When Bi1 Ca1 Na1 (Pnma) is calculated with HSE06+D3, the cell volume per atom is 28.3 Å³ per atom.
When B3 SrTe is calculated with HSE06 hybrid DFT, the formation energy from the elements is -1.67 eV per atom.
We ran r²SCAN+rVV10 on Ag1 Cs1 Te2 Zn1 (I-4m2) and found that its magnetic moment is 0.00 μB/atom.
When Ag1 Bi2 Br1 S3 (P2<sub>1</sub>/m) is calculated with HSE06 with spin-orbit coupling, the theoretical band gap is 1.07 eV.
When Hg1 Pd1 Ra1 (P-62m) is calculated with linear response in PBEsol, the EPC constant λ is 0.42.
We ran r2SCAN meta-GGA on Cu1 Na1 Pb4 Te5 (I-4) and found that its cell volume per atom is 32.4 Å³ per atom.
When Ba4 O10 Pb3 (Cmce) is calculated with HSE06 hybrid DFT, the theoretical band gap is 1.01 eV.
When Be1 Nb1 Zn1 (Imma) is calculated with anisotropic Eliashberg theory in PBEsol, the superconducting transition temperature from anisotropic Eliashberg theory is 0.0 K.
When Cd1 I8 Pb3 (R-3m) is calculated with r²SCAN+rVV10, the static dielectric constant is 14.3.
We ran r2SCAN meta-GGA on Ca3 N1 Sb1 (P6<sub>3</sub>/mmc) and found that its m<sub>h</sub>* along the heaviest direction is 0.43 m₀, its separation ΔE between the top valence band and the next lower band at the hole band edge is 0.10 eV, its minimum energy separation to the next conduction band for states near the CBM is 0.00 eV, its minimum splitting between the top two valence bands near the VBM is 0.05 eV, its magnitude of the exchange splitting of the conduction band edge is 0.00 eV and its absolute VBM offset between spin channels is 0.00 eV.
We ran r2SCAN meta-GGA on B1 La1 N2 (P2<sub>1</sub>) and found that its static dielectric constant is 22.0.
When ordered CaMg<sub>1.5</sub>Zn<sub>0.5</sub> (P6<sub>3</sub>/mmc) is calculated with r2SCAN meta-GGA, the solar absorptivity of a planar surface is 24 %, the Q<sub>LSP</sub> (−ε′/ε″) at 555 nm is 1.48, the R(555 nm) is 75 %, the light transmittance τ<sub>v</sub> of a layer of thickness 10 nm under daylight illumination is 36 %, the polarization-dependent reflectance difference (555 nm) is 7 points and the plasma frequency anisotropy ω<sub>p</sub>,mid/ω<sub>p</sub>,max along the principal axes is 0.86.
We ran r2SCAN meta-GGA on anatase TiO<sub>2</sub> (temperature: 300) and found that its r2SCAN BTE 4ph share of heat-carrying phonon scattering at room temperature is 13 % and its κ-weighted median phonon MFP (r2SCAN, BTE, 300 K) is 25.3 nm.
When N3 Sc2 Ta1 (P6<sub>3</sub>/mmc) is calculated with r2SCAN meta-GGA, the transport spin polarization (negative if minority spins dominate) is 0.0 %, the smallest principal plasma frequency is 1.27 eV, the intraband plasma frequency maximised over crystal directions is 1.29 eV, the resistivity × mean free path (ρλ) is 116.8 10⁻¹⁶ Ω m², the ρλ along the best axis is 113.9 10⁻¹⁶ Ω m² and the resistivity scaling figure of merit ρ<sub>0</sub> × λ (worst axis) is 118.2 10⁻¹⁶ Ω m².
As measured, La3InN (Pm-3m) has a density of 6.821 g/cm³ (cubic, calculated from X-ray lattice parameter). We ran r2SCAN meta-GGA on antiperovskite La<sub>3</sub>InN (Pm-3m) and found that its calculated density is 6.65 g/cc, its decomposition energy ΔE<sub>d</sub> (compound minus competing phases) is -79 meV per atom and its electronic density of states at the Fermi level N(E<sub>F</sub>) is 0.43 per eV per atom.
As measured, Li2ZnBr4 (Pnma) has a volume of 24.79 Å³/atom (diffraction). We ran r²SCAN+rVV10 on Li2ZnBr4 (Pmn21) and found that its cell volume per atom is 26.6 Å³ per atom.